First-principles data

* Cu4IrNiAl6 in P4mm: hybrid DFT (HSE06) (remark: doubtful: it includes the strain energy of another functional's geometry) E_f -0.44 eV per atom
* BaPbMnO4 in Fmm2, on the lattice of BaCaMnO4: DFT (r2SCAN) hole conductivity effective mass (directional harmonic mean) 0.774 m_0, largest local magnetic moment (spin contribution) 2.690 Bohr magnetons
* MgHCl in P63/mmc, +2.25% biaxial strain in the (11-20) plane: PET-OMat-S (machine-learned potential) strain energy 3.015 meV atom⁻¹, mean in-plane stress σ_∥ (positive = tensile) 1.019 GPa
* HfAuNi4 in F-43m: PET-OMat-S (machine-learned potential) (remark: without LO-TO splitting) highest optical phonon frequency at Γ 369 1/cm
* Li14P2N6O3 in P-3, +1.2% biaxial strain in the (0001) plane: TPSS hole conductivity effective mass (directional harmonic mean) 2.486 m_0
* VSe in P63/mmc: PBEsol+DMFT (remark: not the ground state) largest screened d-shell local moment in the paramagnetic phase 2.949 Bohr magnetons, largest unscreened (instantaneous) d-shell local moment 3.099 Bohr magnetons
* CuTlTe2 in I-42d: hybrid DFT (HSE06) calculated energy gap 0.00 eV; vs experimental value: CuTlTe2 (phase not stated): band gap 0.9 eV
* V2WSiGe5 in P1, -3.6% uniaxial strain along [010]: DFT (r2SCAN) average volume per atom 14.0 A^3/atom
* Co3Al2 in P4/mmm, +1.5% biaxial strain in the (001) plane, other dimensions held: rSCAN DOS within ~0.2 eV of E_F 0.550 states/eV per atom, spin polarisation in the vicinity of the Fermi level -30.20 %, largest local magnetic moment (spin contribution) 2.089 Bohr magnetons
* CaMnO2 in P4/mmm, spins up-down-up-down: hybrid DFT (HSE06) calculated energy gap 0.00 eV
* Pb2HgSnTe4 in P2/m: SevenNet-l3i5 (machine-learned potential) modulus of rigidity (Hill average) 17.21 GPa, Young's modulus (Voigt–Reuss–Hill average) 44.91 GPa, ν_H 0.305, aggregate compressional wave velocity V_P 2.808 km/s, v_t (polycrystal) 1.487 km/s, θ_D from elastic constants 154.0 K
* BaCeGe2 in Cmcm: PET-OMat-S (machine-learned potential) frequency of the lowest Γ-point optical mode (negative values denote imaginary frequencies) 52.50 1/cm
* In5AlP5Sb in P3m1: GFN1-xTB (tight binding) average volume per atom 26.5 A^3/atom
* IrAgS4 in P2/m: r2SCAN+D3(BJ)-ATM+SOC E_f -0.34 eV per atom
* elemental silicon (Si) in C2/m, +2.4% biaxial strain in the (010) plane: PET-MAD-S 1.6 (machine-learned potential) frequency of the lowest Γ-point optical mode (negative values denote imaginary frequencies) 128.7 1/cm
* VRu3 in I4/mmm: AM05 DOS within ~0.2 eV of E_F 1.132 states/eV per atom, average electron speed at the Fermi level 4.156 10⁵ m/s
* TeSe3O in P1, +3% biaxial strain in the (001) plane, other dimensions held: DFT (PBEsol) average nearest-neighbour interatomic distance 2.226 Å, minimum first-shell distance around Se 2.323 Å, longest Se–X distance (X = first-shell neighbor) 2.840 Å
* HfNb2P in Cmcm, at 20 GPa: hybrid DFT (HSE06) calculated energy gap 0.00 eV
* GdCu2 in Imma, +3% biaxial strain in the (001) plane: vdW-DF2 DOS within ~0.2 eV of E_F 0.803 states/eV per atom, spin polarisation in the vicinity of the Fermi level -19.87 %, largest local magnetic moment (spin contribution) 6.772 Bohr magnetons
* Hf3ZrO2Te2 in P3m1: rSCAN DOS within ~0.2 eV of E_F 0.547 states/eV per atom
* NaBeAs in P4/nmm: DFT (PBEsol) hole conductivity effective mass (directional harmonic mean) 0.267 m_0, modulus of rigidity (Hill average) 32.21 GPa, Young's modulus (Voigt–Reuss–Hill average) 78.90 GPa, c11 120.9 GPa, c12 19.88 GPa
* Ga3AlN3P in R3m, Cm order with 50% unlike pairs: MACE-MPA-0+D3(BJ) (machine-learned potential) energy relative to the R3m ordering -0.001 meV atom⁻¹
* YAuZn in Pnma: HSE12s+SOC DOS within ~0.4 eV of E_F 0.520 states/eV per atom
* C18H12N6NiS4 in P-1, at 2 GPa: r2SCAN+D3(BJ) average volume per atom 11.1 A^3/atom; vs experimental value: C18H12N6NiS4 (P-1) at ambient pressure: volume 12.39 Å³/atom (15 K, diffraction)